We ran GGA-PBEsol on a free-standing 2D crystal of GeSe (biaxially strained in plane by +1.5%) and found that its calculated band gap is 1.01 eV.
We ran B3LYP on cubic In3GaAs4 [P-43m] and found that its calculated band gap is 0.65 eV. Measurements on In0.75Ga0.25As (alloy, F-43m) find a band gap of 0.57 eV (12 K, band-to-band photoluminescence peak).
When tetragonal Mg4As2S [P4/mmm] is calculated with DFT-LDA, the calculated band gap is 0.00 eV.
We ran LAK on AlB2N3 [Fmm2] (at 2 GPa) and found that its calculated band gap is 3.36 eV.
When monoclinic SnGe2O6 [C2] (biaxial ε∥ = +2.4%, (001) plane) is calculated with HSE06@PBE, the calculated band gap is 4.45 eV.
When CsAg4Se3 [P4/mmm] is calculated with RPBE, the calculated band gap is 0.00 eV.
We ran HSE06 hybrid DFT on SrPbTi2O6 [P4/mmm] (-1.2% biaxial strain in the (001) plane) and found that its calculated band gap is 3.15 eV. Measurements on Pb0.5Sr0.5TiO3 (alloy) find an optical gap of 3.55 eV (film).
We ran PBE0 on trigonal Al3PAs2 [P3m1] and found that its calculated band gap is 2.80 eV.
We ran GW (G0W0@PBE) on tetragonal HfZr3O8 [P-4m2] (uniaxial [001] strain of -3%) and found that its calculated band gap is 5.33 eV.
When trigonal La5YO9 [P3m1] is calculated with PBE0@PBE, the calculated band gap is 6.54 eV.
We ran HSE03 on InGaAl2As2Sb2 [Pm] (+2.4% biaxial strain in the (001) plane) and found that its calculated band gap is 0.00 eV.
When trigonal MgZnO2 [P3m1] (P3m1 ordering, 17% unlike pairs) is calculated with r2SCAN meta-GGA, the calculated band gap is 1.99 eV. In experiments on Mg0.5Zn0.5O (alloy), the band gap is 4.5 eV (film).
When trigonal BeZnO2 [P3m1] (biaxial ε∥ = +0.75%, (0001) plane) is calculated with PBE0@PBE, the calculated band gap is 4.72 eV.
When GeSi3O8 [C2] (-0.8% biaxial strain in the (001) plane) is calculated with revPBE, the calculated band gap is 5.04 eV.
We ran HSE06 hybrid DFT on TaNbP2 [Cm] (remark: doubtful: the step to a band edge, which was taken from another method's bands, may not hold here) and found that its calculated band gap is 0.00 eV.
When tetragonal YInN2 [P4/nmm] (uniaxial [110] strain of -0.8%) is calculated with vdW-DF-C09, the calculated band gap is 0.66 eV.
We ran GGA-PBEsol on zinc-blende GaAs and found that its calculated band gap is 0.41 eV. In the lab, it shows a band gap of 1.43 eV (zincblende).
We ran PBE0@PBE on hexagonal Ge2Sb2Te5 (uniaxial [1-100] strain of +2%) and found that its calculated band gap is 0.90 eV. Experiment gives unstrained Ge2Sb2Te5 (hexagonal, P-3m1) an optical gap of 0.5 eV.
We ran PBE+D3 on trigonal Zn2SSe [P3m1] and found that its calculated band gap is 1.53 eV.
We ran LAK on monoclinic SnSi5C6 [Cm] ((001)-plane biaxial strain: -3.6%, cell clamped out of plane) and found that its calculated band gap is 2.57 eV.
We ran GGA-PBEsol on CuPt-ordered InGaP2 [R3m] (+2% biaxial strain in the (0001) plane, other dimensions held) and found that its calculated band gap is 0.31 eV. Measurements on unstrained InGaP2 (CuPt-ordered, R3m) find a band gap of 1.8 eV (298 K, spontaneously ordered sample, approximate value).
We ran PBE0@PBE on triclinic MoTe4Br [P-1] (pressurized to 1 GPa) and found that its calculated band gap is 1.78 eV.
We ran PBE+D3(BJ) on trigonal Sb4Al2P3As3 [P3m1] and found that its calculated band gap is 0.00 eV.
We ran r2SCAN meta-GGA on cubic Cd3ZnO4 [Pm-3m] and found that its calculated band gap is 0.00 eV. Experimentally, Cd3ZnO4 (alloy, Fm-3m) has an optical gap of 2.8 eV.
We ran GGA-PBE on β-Mg2SiO4 (uniaxial [001] strain of -0.5%) and found that its calculated band gap is 4.72 eV. Experimentally, unstrained Mg2SiO4 (forsterite, Pnma) has a band gap of 8.4 eV (single crystal).
We ran GGA-PBEsol on trigonal NbMoN2 [P3m1] (pressurized to 8 GPa) and found that its calculated band gap is 0.00 eV.
We ran HSE03 on hexagonal SrSnTe3 [P6_3/mmc] and found that its calculated band gap is 0.00 eV.
We ran r²SCAN+D4 on monoclinic In8Se7S [Pm] and found that its calculated band gap is 0.88 eV.
We ran HSE06 hybrid DFT on trigonal WSn4S10 [P-3m1] and found that its calculated band gap is 0.00 eV.
We ran GGA-PBEsol on monoclinic InGaAl2N4 [Pm] and found that its calculated band gap is 1.63 eV.
When zinc-blende GaN is calculated with TASK, the calculated band gap is 2.66 eV. Experiment gives it a band gap of 3.3 eV (zincblende, 0 K, direct).
When lithium niobate-type ZnGeO3 is calculated with GW (G0W0@PBE), the calculated band gap is 2.99 eV.